r²SCAN predicts that YGa$_2$ (space group I4$_1$/amd) has an enthalpy of formation of -0.76 eV atom⁻¹. As measured, YGa2 (P6/mmm) has a formation enthalpy of -204 kJ/mol (give or take 0.024, by direct synthesis calorimetry).

r²SCAN gives ZnGeO3 (space group Pnma) a modulus of elasticity in shear of 117 GPa and an elastic modulus of 302 GPa.

r²SCAN predicts that Ba$_2$AsSe (space group I4$_1$/amd) has a density of 4.64 g/cm³, a decomposition energy ΔE$_d$ (compound minus competing phases) of 143 meV atom⁻¹ and an atomisation energy per atom of 4.07 eV atom⁻¹.

r²SCAN predicts that CeThZr$_4$N$_8$ (space group Amm2) has a modulus of elasticity in shear of 113 GPa and an elastic modulus of 288 GPa.

r²SCAN+rVV10 predicts that K$_4$MgCl$_6$ (space group R$\bar{3}$c) has a net magnetic moment μ of 0.00 μ_B/atom.

r²SCAN predicts that In$_2$GaAlO$_6$ (space group P$\bar{6}$m2) has a modulus of elasticity in shear of 90 GPa and an elastic modulus of 235 GPa.

r²SCAN+rVV10 gives HoHI$_2$ (space group P6$_3$/mmc) a bulk modulus B$_0$ of 28 GPa.

r²SCAN gives MgBeSn$_2$P$_4$ (001) (space group I$\bar{4}$) (remark: may be polar) a surface energy of 0.96 J/m^2.

r²SCAN+rVV10 predicts that Na$_2$LiSn$_3$N$_3$ (space group Cmc2$_1$) has a net magnetic moment μ of 0.00 μ_B/atom.

r²SCAN+U+rVV10 gives CuV$_2$O$_6$ (space group P$\bar{1}$) a bulk modulus B$_0$ of 82 GPa.

r²SCAN gives Mg3Mo2Al18 (space group Fd-3m) a bulk modulus B$_0$ of 98 GPa.

r²SCAN predicts that SrYScO$_4$ (space group Pnma) has an enthalpy of formation of -3.63 eV atom⁻¹.

HSE gives NiHfF7 (space group P21) a calculated VBM–CBM gap of 3.11 eV.

HSE predicts that B1 LaAs has a calculated VBM–CBM gap of 0.00 eV.

r²SCAN+rVV10 predicts that SrMgSbCl (space group P63mc) has a modulus of elasticity in shear of 17 GPa and an elastic modulus of 44 GPa.

r²SCAN predicts that Ni$_2$Cu$_{49}$Ge$_6$ (space group R$\bar{3}$) has a bulk modulus B$_0$ of 159 GPa.

r²SCAN predicts that K6Ir2O9 (space group Cm) has an enthalpy of formation of -1.33 eV atom⁻¹.

HSE06+D3 predicts that Bi2OSe2 (space group P4/nmm) has a net magnetic moment μ of 0.00 μ_B/atom.

r²SCAN predicts that the (100) surface of (NH4)3MgZn4Ga2F15 (space group C2) has a surface energy of 0.35 J/m^2.

r²SCAN gives Mg4In2N (space group Cmmm) a modulus of elasticity in shear of 47 GPa and an elastic modulus of 114 GPa.

r²SCAN gives Ba4TcO6 (space group I4/mmm) a density of 6.34 g/cm³, a decomposition energy ΔE$_d$ (compound minus competing phases) of 2 meV atom⁻¹ and an atomisation energy per atom of 5.50 eV atom⁻¹.

r²SCAN predicts that Li$_2$MgGeS$_4$ (space group I$\bar{4}$) has an energy separation to the next conduction band at the CBM of 2.45 eV, a minimum VB1–VB2 splitting over states near the VBM of 0.03 eV, a lowest hole effective mass in any crystal direction of 1.77 m₀, a maximum eigenvalue of the hole effective-mass tensor of 2.45 m₀, a magnitude of the exchange splitting of the valence band edge of 0.00 eV and an energy separation between the highest and second-highest valence bands at the VBM k-point of 0.09 eV.

r²SCAN gives C15 YCo$_2$ (nonmagnetic calculation) a bulk modulus B$_0$ of 145 GPa.

QSGW with the vertex gives ordered In$_{0.5}$Ga$_{0.5}$S (space group R3m) a vertex-corrected QSGW band gap of 2.31 eV and an E$_g$^dir (QSGW + vertex) of 2.31 eV.

r²SCAN+rVV10 predicts that Cu$_2$HfI$_6$ (111) (space group P$\bar{1}$) has a surface energy of 0.11 J/m^2.

the study of a defect (r²SCAN, against HSE06's band edges) gives a Na$_\text{Ca}$ center in rhombohedral CaUO$_4$ a defect formation energy at mid-gap under the most favorable growth conditions of 0.69 eV.

r²SCAN gives Sr$_{15}$SiO$_{16}$ (space group R3m) an average volume per atom of 17.1 Å3/atom.

GGA-PBEsol gives Sc$_9$Sb$_3$N$_8$ (space group P$\bar{3}$m1) an enthalpy of formation of -1.72 eV atom⁻¹.

r²SCAN+rVV10, against HSE06's band edges predicts that a H$_\text{i}$ center in Mg$_2$Sb$_4$SiI$_8$ (space group P3m1) has a defect formation energy of interstitial hydrogen in the +1 charge state for E$_F$ at the top of the valence band of 1.35 eV.

GGA-PBEsol gives Na$_3$Li$_{12}$ScV$_{15}$O$_{45}$(BO$_3$) (space group P1) a bulk modulus B$_0$ of 31 GPa.

GGA-PBEsol predicts that Mg$_3$Pd$_{13}$Si$_2$ (space group P4/mmm) has a net magnetic moment μ of 0.00 μ_B/atom.

r²SCAN predicts that MgIn$_6$Ti(BO$_3$)$_8$ (space group R$\bar{3}$) has an average volume per atom of 10.2 Å3/atom.